Simulation summary

At the r²SCAN level, HfNb2N3 in P4/mmm (at 3 GPa) shows a theoretical energy band gap of 0.00 eV. According to GGA-PBE, FeCo5 in P-3m1 has a total magnetic moment per atom of 1.78 μB per atom. At the PBEsol+D3(BJ) level, AlCdS$_2$Cl in No. 10 (under an applied pressure of 1.5 GPa) shows a m$_e$* of 0.26 m0. At the r²SCAN level, Ga3SbN4 in Cm shows a density ρ of 6.275 g cm⁻³, an avg. NN distance r$_{NN}$ of 1.956 Å, a cell length a of 12.30 Å, a b lattice parameter of 3.268 Å, a cell length c of 5.477 Å and a β (conventional cell) of 111.6 °. According to GGA-PBE, AlInAsSb in No. 25 has a ΔH$_f$ of -0.22 eV atom⁻¹. According to PET-OMat-S (machine-learned potential), InAu in No. 123 (initial space group Cmmm) has a c$_{44}$ of 0.82 GPa, an E − E(P4/mmm) of 0.69 meV/atom, a Poisson's ratio (Hill) of 0.470, a polycrystalline longitudinal sound velocity of 2.401 km s⁻¹, a shear sound speed (polycrystalline) of 0.574 km s⁻¹ and an elastic Debye temperature θ$_D$ of 70.33 K. According to mBJ, Zn$_2$CdS$_2$Se in No. 156 ((0001) in-plane biaxial strain of -2.4%) has a m$_e$* of 0.24 m0. Measurements on SiC (β, F-43m) find a bulk modulus of 220 GPa. At the PBEsol+D3(BJ) level, 2H-silicon carbide in No. 186 (starting from the wurtzite structure) shows a bulk elastic modulus of 225 GPa. According to PBE+SOC, AlCuAgPt in No. 47 has a density of states within about 0.2 eV of the Fermi energy of 0.371 states/eV per atom and an average Fermi velocity of 6.824 10⁵ m/s. According to LDA, Mg3Cd5Te8 in Pm has a ΔH$_f$ of -0.50 eV atom⁻¹. Experimentally, unstrained BaTiO3 (P4mm) has an electron mass of 6.5 m_e. According to GGA-PBE, cubic barium titanate in No. 221 ((001) in-plane biaxial strain of +2%) has a m$_e$* of 0.63 m0. In the lab, InGaO3 (P63/mmc) shows a volume of 11.42 Å³/atom (diffraction). At the GGA-PBEsol level, InGaO3 in R32 shows a cell volume per atom of 11.2 Å³/atom.